Ba3Si2As4 (space group C2/c, monoclinic) by DFT-r2SCAN -> volume 30.7 Å³ per atom [measured: volume = 30.00 Å³/atom (diffraction)]
Ti5Al2CN2 (space group R-3m, rhombohedral) by DFT-r2SCAN -> bulk modulus 170 GPa
Nb12Al3C8 (space group P63/mcm) by DFT-r2SCAN -> net moment 0.00 μB per atom
FeCo4Al (space group P3m1, trigonal) by DFT-r2SCAN (remark: 73% if the elements aren't told apart) -> share of the equilibrium shape on its main form of face 41 %
Lu2CoAl4Ge2 (space group I4/mmm, tetragonal) by DFT-r2SCAN -> density 6.96 g/cm³, energy above competing phases -50 meV/atom, cohesive energy 4.58 eV/atom, states at Fermi level 0.18 per eV per atom
LaHf4N6 (space group Cmcm, orthorhombic) by DFT-r2SCAN -> shear modulus 136 GPa, Young's modulus 339 GPa
Ga9Sb8N (space group P1, triclinic) by DFT-r2SCAN -> volume 26.6 Å³ per atom
Co3Pd7 (space group C2/m, monoclinic) by DFT-r2SCAN -> net moment 0.86 μB per atom
Th2Cu2Sn (space group Cmmm, orthorhombic) by DFT-r2SCAN -> density 10.27 g/cm³, energy above competing phases 5 meV/atom, cohesive energy 4.98 eV/atom, states at Fermi level 0.80 per eV per atom
AgSn12Si16P3 (space group P1, triclinic) by DFT-r2SCAN -> volume 25.0 Å³ per atom
PdRh2Nb4Se12 (space group C2/m), (40-3) surface by r2SCAN+rVV10 -> work function 5.42 eV
LaPd6Cu6(011) surface (space group Immm, orthorhombic) by the study of adsorption in the RPA (on RPBE's orbitals and structures) -> energy of CO on one atom less that at its best other site, in the RPA -0.03 eV